Formula; Space group; Method; Result; experiment
Al3Ca2Mg; R-3m, no. 166; GGA-PBEsol; "density 2.31 g/cm³; states at Fermi level 0.53 per eV per atom"; -
ordered InI0.5Br0.5; Pmmn, no. 59; r2SCAN+rVV10; "hole mass in the heaviest direction 1.00 mₑ; holes' distance to the next band at their edge 0.21 eV; electrons' least distance to the next band, among the states near their edge 0.59 eV; holes' least distance to the next band, among the states near their edge 0.00 eV; mean mass of the heavier carrier 0.27 mₑ"; -
B2NaO6Ta; R-3, no. 148; r²SCAN; formation energy -2.74 eV per atom; -
PbS4Sr3; P4/mmm, no. 123; r2SCAN, averaged at 300 K; mean hole mass 0.28 mₑ; -
La2MgO4; P42/ncm, no. 138; DD-r2SCANH with spin-orbit coupling; theoretical band gap 5.41 eV; -
B2MgO8Sn4; P-4, no. 81; a fit to the RPA's screening (on r2SCAN's bands); inverse range of the screening 1.20 Å⁻¹; -
ordered Mg0.5Cd0.5S; P3m1, no. 156; an optimally tuned hybrid with spin-orbit coupling; theoretical band gap 3.73 eV; -
Bi3LaO4S2; Pc, no. 7; r²SCAN; formation energy -1.64 eV per atom; -
Cu2ZnZr; Fm-3m, no. 225; r2SCAN+rVV10, from the optical spectrum; plasma energy of the free electrons 4.50 eV; -
CuLiMgS2; P3m1, no. 156; r²SCAN; "electronic permittivity 5.50; lowest optical vibration 68 cm⁻¹; highest vibration at Γ, with the longitudinal shift 402 cm⁻¹; frequency of Li in step with its own copies 227 cm⁻¹"; -
β-F2Sn; -; r²SCAN; static dielectric constant 13.5; -
InS2Sc; R-3m, no. 166; r²SCAN; electronic permittivity 9.79; -
NiAl5; I4/mcm; r²SCAN; theoretical band gap 0.00 eV; -
As2NaSn2; R-3m, no. 166; r2SCAN+rVV10; net magnetic moment 0.00 μB per atom; -
Cs2CdPb4; Imm2; HSE; theoretical least direct gap 1.22 eV; -
AlB2-type B2Sc; P6/mmm, no. 191; r²SCAN; resistivity at 300 K 8.7 μΩ cm; resistivity = 15 μΩ cm (295 K)
CsGaSe2-mC16; C2/c, no. 15; r2SCAN+rVV10; formation energy -1.16 eV per atom; -
AgS2Tb; P-421m, no. 113; r²SCAN; formation energy -1.57 eV per atom; -
ordered SrGeSe0.25S1.75; P21, no. 4; r2SCAN+rVV10; "density 4.10 g/cm³; energy above competing phases 29 meV/atom; cohesive energy 4.42 eV/atom"; -
Hf2H; P3m1; r2SCAN with spin-orbit coupling; mean spin splitting at the Fermi level in r2SCAN 75 meV; -
wurtzite-derived N3PZn2; -; r²SCAN; electronic permittivity by r2SCAN 5.03; -
F3Sn; I4/mmm, no. 139; r2SCAN with independent particles and HSE06's gap, at long wavelengths; "long-wave birefringence by independent particles 0.175; long-wave refractive index by independent particles 1.68"; -
Cl6Na2Pb; P312, no. 149; HSE; theoretical least direct gap 2.55 eV; -
Bi2CaK4; R-3m, no. 166; r2SCAN+rVV10; "density 3.68 g/cm³; energy above competing phases 145 meV/atom; cohesive energy 2.09 eV/atom"; -
ClITl; C2/c, no. 15; HSE; theoretical band gap 1.88 eV; -
BiISe; Pmmn, no. 59; derived from perturbation theory for the dielectric response (r2SCAN); "largest principal refractive index 4.63; mean Born charge of Bi 6.01 e"; -
AsNdNi; P63/mmc, no. 194; r²SCAN; volume 19.5 Å³ per atom; -
Ir3PaSc2Zr4; P4/mbm, no. 127; r²SCAN; "density 9.69 g/cm³; cohesive energy 6.49 eV/atom; states at Fermi level 0.699 per eV per atom"; -
RaBaI2F2; P4mm; HSE; theoretical band gap 5.15 eV; -
MnPtBr6; R-3; r2SCAN+U+rVV10; "largest atomic moment 4.52 μB; magnetisation 0.00 T; lead of parallel spins over the best other order -7 meV per magnetic atom"; -
Ga2SrTe4; I422, no. 97; r²SCAN; net magnetic moment 0.00 μB per atom; -
RuSeS; P213; HSE; band gap by HSE06 1.41 eV; -